- manganese bismuth telluride MnBi2Te4, 2D slab: vdW-DF ionization potential 4.70 eV
- cesium zinc chloride Cs3ZnCl5 (I4/mcm, #140), [100] axis strained uniaxially by +1.5%: SevenNet-l3i5 (machine-learned potential) energy relative to the unstrained cell 0.267 meV/atom, uniaxial stress, positive in tension 0.151 GPa
- ZrTa3Si4 (Pmm2): LDA (remark: doubtful: it relaxed to a cell whose proportions differ from the given one's by over 8%) density of states within about 0.2 eV of the Fermi level 0.440 states/eV per atom
- Cd2MgSe2Te (P3m1, #156): PBE (remark: doubtful) mean electronic relative permittivity 7.116, long-wavelength refractive index (mean over directions) 2.668
- SnCdCu2Te2S2 (Fmm2, #42), +3% equibiaxial strain in (001): AM05 volume 25.6 Å³ per atom
- aluminum nitride AlN: PBEsol lattice constant a 3.115 Å, lattice constant c 4.989 Å, density 3.248 g/cm³, mean distance to the nearest neighbour 1.893 Å [experiment: a = 3.11, c = 4.982 Å (fully relaxed), density 3.23 g/cm³ (typical polycrystalline ceramic)]
- hafnium zirconium oxide HfZr4O10 (I4/m, #87), +1.5% (001) biaxial strain, out-of-plane dimension fixed: HSE06@PBE calculated smallest direct gap 5.470 eV
- W2SSeTe2 (P3m1, #156), at 1 gigapascals: LDA hole mass (harmonic mean over directions) 0.924 m_e
- Pt4AgPdSn2 intermetallic (R3m, #160): PBEsol volume 16.4 Å³ per atom
- bixbyite V2O3: PBE net moment 0.80 μB per atom
- strontium scandium tin oxide SrSc2SnO6 (R32, #155): rigid-ion Morse (force field) volume 12.8 Å³ per atom
- lead hafnium titanium oxide Pb3HfTi2O9 (Cmmm, #65): PBE (remark: doubtful) hole mass (harmonic mean over directions) 0.475 m_e
- hafnium zirconium oxide HfZrO4 (P2_1/m, #11): PBEsol lattice constant a 5.153 Å, lattice constant b 3.570 Å, lattice constant c 7.137 Å, density 8.439 g/cm³, mean distance to the nearest neighbour 2.064 Å, β of the conventional cell 90.00 °
- magnesium zinc oxide MgZnO2 (Pmn2_1, #31): PET-OMat-S (machine-learned potential) volume 12.9 Å³ per atom
- tungsten selenide WSe3 (P4/nmm, #129): GFN1-xTB (tight binding) (remark: doubtful: it relaxed to a cell whose proportions differ from the given one's by over 8%) volume 31.4 Å³ per atom
- platinum zinc oxide PtZnO2 (P4/nmm, #129), -1.5% equibiaxial strain in (001): rev-vdW-DF2 (remark: doubtful) mean electron mass 0.21 electron masses
- strontium bismuth copper sulfide SrBiCuS3 (Cmcm, #63): PBE density 5.471 g/cm³, mean distance to the nearest neighbour 2.571 Å, lattice constant a 4.011 Å, lattice constant b 13.09 Å, lattice constant c 10.55 Å, mean distance from the Bi site to its 6 nearest neighbours 2.831 Å
- tin oxide SnO2 (P4_2/nmc, #137): PBE volume 11.9 Å³ per atom [experiment: SnO2 (P42/mnm): volume 11.97 Å³/atom (diffraction)]
- VFe2Al (Fm-3m): r2SCAN volume 11.3 Å³ per atom
- Sr2Ta2Ir4Ga intermetallic (C2/m, #12): PBE density 11.41 g/cm³, mean distance to the nearest neighbour 2.672 Å, lattice constant a 11.94 Å, lattice constant b 4.090 Å, lattice constant c 10.13 Å, β of the conventional cell 126.0 °
- sodium magnesium cobalt silicide NaMgCo6Si4 (Imm2, #44): PBE largest spin moment on one atom 0.000 μB
- A15 AlMo3, -1.2% equibiaxial strain in (001): r2SCAN volume 14.9 Å³ per atom
- Al3B5As8 (P3m1, #156): PBE+D3(BJ) density of states within about 0.4 eV of the Fermi level 0.310 states/eV per atom
- Pd2GeSi (Pmc2_1, #26): PBEsol longest distance from Pd to its first shell of neighbours 2.921 Å